First-principles data

compound, space group, system, method, remark, result, experimental value
Ba2O6PbSn, "Fm-3m, No. 225", (001)-plane biaxial strain: +1%, PET-MAD-S 1.6+D3(BJ) (machine-learned potential), without LO-TO splitting, highest zone-center phonon 716 cm⁻¹, -
CHf2Si, "R-3m, No. 166", -, PET-OMAD-S (machine-learned potential), without LO-TO splitting, highest zone-center phonon 590 cm⁻¹, -
NiTa2S4, -, "sheet, on the lattice of LiTa2S4", PBEsol, -, work function 5.62 eV, -
Pb2STe, "P4/mmm, No. 123", -, HSE06, -, computed smallest direct gap 0.541 eV, -
rocksalt silver monochloride, -, -, GFN1-xTB (tight binding), -, electron effective mass 0.74 electron masses, electron mass = 0.3988 m_e (cyclotron resonance)
NiPtSi2, "Pmn2_1, No. 31", -, PBEsol, -, density of states within about 0.2 eV of the Fermi level 0.290 states/eV per atom, -
AlInP2, "P-4m2, No. 115", -, GFN1-xTB (tight binding), -, elastic constant C44 36.74 GPa, -
Sn3Te8Zr, "R-3m, No. 166", -, PET-OMat-S (machine-learned potential), -, elastic constant C44 7.42 GPa, -
Al2As3Ga2P, "P-4m2, No. 115", (001)-plane biaxial strain: -0.5%, PBEsol, without LO-TO splitting, highest zone-center phonon 422 cm⁻¹, -
stishovite (SiO2), P42/mnm, at 4 GPa, GW (G₀W₀@PBE), -, computed band gap 8.11 eV, "SiO2 (P42/mnm) at ambient pressure: optical gap = 8.75 eV (single crystal, 290 K, optical absorption threshold)"
Cd2STe, "P3m1, No. 156", -, SCAN, -, formation energy -0.58 eV per atom, -
Cu2ZnSnSe4, I-42m, -1.6% biaxial strain in the (001) plane, PBEsol, -, strain normal to the (001) plane 2.043 %, -
Cu2Te, Fm-3m, -, r2SCAN, doubtful: it includes the strain energy of another functional's geometry, formation energy 0.08 eV per atom, "Cu2Te (hexagonal, P6/mmm): formation enthalpy = -41.8 kJ/mol (298 K)"
FeGeNi2, "P4/mmm, No. 123", (001)-plane biaxial strain: -1%, PBEsol, not the ground state, volume 11.1 Å³ per atom, -
iron tribromide, "R-3, No. 148", (0001)-plane biaxial strain: +2.4%, rVV10, -, magnetic moment 0.00 μB per atom, -
cubic strontium ferrate(IV), -, alternating spin-up and spin-down (111) planes, PW91, -, magnetic moment 0.00 μB per atom, "SrFeO3 (Pm-3m): saturation moment per atom = 0.7 μB (in a saturating field, 4 K, pulsed-field magnetization along [111])"